- Fe2NiPt (space group Cmmm, orthorhombic), uniaxial strain ∥ [001]: -3%: DFT (LDA) net magnetic moment 1.55 μB/atom
- Ag3LiO2 (space group Pn-3m, cubic): DFT-PBEsol volume 14.1 Å³/atom; vs expt.: Ag3LiO2 (Ibam): volume = 14.10 Å³/atom (diffraction)
- Co6MnPt (space group P4/mmm, tetragonal), (100) plane strained biaxially by +1.5%, remaining dimensions unchanged: PBE+rVV10L (remark: doubtful: the average over energy may be far from the value at the Fermi level itself, and can even change the other way) density of states within about 0.2 eV of the Fermi level 1.519 states/eV per atom, spin polarisation near the Fermi level -28.16 %
- Sr2ZrSnO6 (space group P4mm): rev-vdW-DF2 (remark: doubtful: it includes the strain energy of another functional's geometry) energy relative to the Amm2 structure -0.58 meV/atom
- CdZn3O4 (space group Cm), -1% biaxial strain in the (100) plane: DFT-PBEsol (remark: doubtful: the gap is so narrow that the bands may be inverted) mean electron effective mass 0.06 m_e
- CrZnSe2 (space group P3m1): PET-OMat-S (machine-learned potential) shear modulus (Hill average) 11.14 GPa, Young's modulus (Hill average) 31.29 GPa, elastic constant C11 71.44 GPa, elastic constant C12 45.63 GPa, elastic constant C13 42.01 GPa, elastic constant C33 88.90 GPa
- C3GeSi3Sn (space group P3m1, trigonal), biaxially strained by -0.75% in the (10-10) plane: DFT-PBEsol lattice constant c 11.42 Å, density 4.682 g/cm³, mean distance to the nearest neighbour 1.980 Å, shortest distance from Ge to its first shell of neighbours 2.274 Å, longest distance from Ge to its first shell of neighbours 2.365 Å, strain normal to the (10-10) plane 0.499 %
- Ruddlesden-Popper Ba2PbO4 (space group I4/mmm): DFT-HSE06 computed smallest direct gap 2.737 eV
- CdCs2O6SSe (space group R-3m, rhombohedral), R-3m ordering, 0% unlike pairs: DFT-r2SCAN formation energy -1.56 eV/atom
- BiHf2NaO6 (space group P4mm, tetragonal): mBJ (remark: doubtful) hole mass (harmonic mean over directions) 2.215 m_e
- Al7MoPt3W (space group P312, trigonal), (11-20) plane strained biaxially by -4.5%, remaining dimensions unchanged: DFT-r2SCAN density of states within about 0.4 eV of the Fermi level 0.357 states/eV per atom, energy relative to the unstrained cell 90.70 meV/atom, mean in-plane stress, positive in tension -24.02 GPa
- ordered CsAgBr1.5Cl1.5 (space group Fmm2, orthorhombic): PBE+D3(BJ) volume 30.0 Å³/atom
- platinum monogermanide (space group P213, cubic): DFT-PBE volume 16.8 Å³/atom; vs expt.: PtGe (Pnma): volume = 16.14 Å³/atom (diffraction)
- BrPV, two-dimensional (2D) nanosheet, under an in-plane biaxial strain of +2%: DFT-PBE (remark: doubtful) net magnetic moment 0.09 μB/atom
- stibnite-type bismuth sulphide, (001) plane strained biaxially by +2.4%, remaining dimensions unchanged: PET-OMat-S+D3(BJ) (machine-learned potential) energy relative to the unstrained cell 8.422 meV/atom, mean in-plane stress, positive in tension 2.048 GPa
- ferroelectric LiTaO3 (space group R3c): DFT-PBE lattice constant a 5.193 Å, lattice constant c 13.93 Å, density 7.226 g/cm³, mean distance to the nearest neighbour 1.956 Å, shortest distance from Ta to another atom 1.929 Å; vs expt.: a = 5.153, c = 13.781 Å (diffraction), density = 7.454 g/cm³ (trigonal, 298 K, X-ray density)
- cadmium diiodide, two-dimensional (2D) nanosheet, under an in-plane biaxial strain of +1.6%: DFT-PBEsol computed smallest direct gap 2.663 eV
- Al2GaO6Sc (space group R3, rhombohedral), uniaxial strain ∥ [0001]: +1.5%: DFT-PBEsol energy relative to the unstrained cell 1.703 meV/atom, uniaxial stress, positive in tension 4.155 GPa
- Li3Se2TaTe2 (space group Cc, monoclinic): DFT-PBEsol volume 32.3 Å³/atom
- C3Cr4N (space group Pm-3m, cubic): DFT (LDA) (remark: not the ground state) net magnetic moment 0.40 μB/atom
- gallium(III) antimonide, uniaxial strain ∥ [001]: +3%: DFT-PBEsol energy relative to the unstrained cell 4.403 meV/atom, uniaxial stress, positive in tension 1.784 GPa
- AgCaGaSb2 (space group P3m1, trigonal), biaxially strained by +2% in the (0001) plane: LAK density of states within about 0.2 eV of the Fermi level 0.219 states/eV per atom
- InO6Sr2Ta (space group C2/m, monoclinic), biaxially strained by +1% in the (100) plane: DFT-PBE energy relative to the unstrained cell 2.271 meV/atom, mean in-plane stress, positive in tension 2.736 GPa
- tungsten tetraboride (space group Immm, orthorhombic), lattice fixed to that of CrB4: PET-OMat-S (machine-learned potential) (remark: without LO-TO splitting) highest zone-center phonon frequency 1086 cm-1
- CaF2-type platinum dialuminide: DFT-PBEsol (remark: without LO-TO splitting) highest zone-center phonon frequency 304 cm-1
- VRuO4 (space group Cmmm), -1.2% uniaxial strain along [001]: vdW-DF-cx density of states at the Fermi level 0.574 states/eV per atom, energy relative to the unstrained cell 0.846 meV/atom, uniaxial stress, positive in tension -2.982 GPa
- GeSiTaZr (space group Pmm2, orthorhombic): PET-OMAD-S (machine-learned potential) formation energy -0.42 eV/atom
- Li2O6TaV (space group R3, rhombohedral): DFT-PBE volume 10.8 Å³/atom
- F2FeO2Sb (space group C2/c, monoclinic), biaxially strained by +1% in the (100) plane: DFT-r2SCAN longest distance from F to its first shell of neighbours 1.996 Å, strain normal to the (100) plane -0.293 %
- Ni2PdSb4Zn (space group P2/m, monoclinic): MACE-MPA-0 (machine-learned potential) volume 19.7 Å³/atom
- lanthanum titanium trioxide (space group P3m1, trigonal): DFT-PBEsol formation energy -2.98 eV/atom
- AsGePd (space group F-43m, cubic): DFT (LDA) computed band gap 0.00 eV